2H-Se₂W (No. 194), neutral V_W, periodic cell with 24 atoms; rev-vdW-DF2 (remark: doubtful); net spin magnetic moment per cell: 0.384 μ_B; highest spin moment of any atom: 0.049 μ_B
monoclinic ordered CuIn₀.₂₅Ga₀.₂₅Al₀.₅O₂ (No. 10); MACE-MPA-0+D3(BJ) (machine-learned potential); formation energy from the elements: -1.75 eV per atom
tetragonal LaSbTe (100) surface (No. 129), 4.4 Å slab; PBEsol (remark: doubtful: it includes the strain energy of another functional's geometry); surface energy: 0.62 J m-2
Tl (P63/mmc), neutral B interstitial, under -1% of biaxial strain in the (0001) plane, 36-atom cell, from the pure elements; MACE-MPA-0 (machine-learned potential); E_form: 2.77 eV
K4ZnP2 (R-3m), under +1% of biaxial strain in the (0001) plane; PBEsol; cell length a: 5.633 angstrom; c: 25.83 angstrom [experiment: unstrained K4ZnP2 (R-3m): a = 5.664 Å (single crystal, single-crystal X-ray diffraction)]
zinc-blende InSb (110) surface, 14.1 Å slab; AM05; ionization energy: 4.47 eV [experiment: ionisation energy 4.77 eV (single crystal, (110) face, photoelectric threshold)]
FeCr2S4 (Fd-3m), neutral S interstitial, 28-atom cell, from the pure elements; SevenNet-l3i5 (machine-learned potential); E_form: 0.56 eV
WTi2VO8 (Cmm2), neutral O vacancy (site 1 of 4), 24-atom cell, from the pure elements; r2SCAN (remark: doubtful: it includes the strain energy of another functional's geometry); E_form: 5.09 eV
ε-Ag₃Sn (100) surface, 4.8 Å slab; PET-OMat-S (machine-learned potential); surface energy: 0.54 J m-2
rhombohedral N₈Sn₃Zr₃ (No. 166), C_N (next to 3 Sn and 1 Zr), substituted fraction x = 1/16; PBE; calculated largest spacing between adjacent energy levels near the Fermi level: 1.312 eV; calculated E_gap (HOMO-LUMO): 0.000 eV
monoclinic GeSi₇TaW₃ (No. 8), neutral V_W (site 1 of 3), periodic cell with 36 atoms; r2SCAN+SOC; electronic density of states near the Fermi level (within about 0.4 eV): 0.228 states/eV per atom
altaite (PbTe), (001) slab, 13.1 Å slab; PBE; electron affinity: 3.53 eV [experiment: PbTe (cubic, Fm-3m): electron affinity 4.6 eV (298 K)]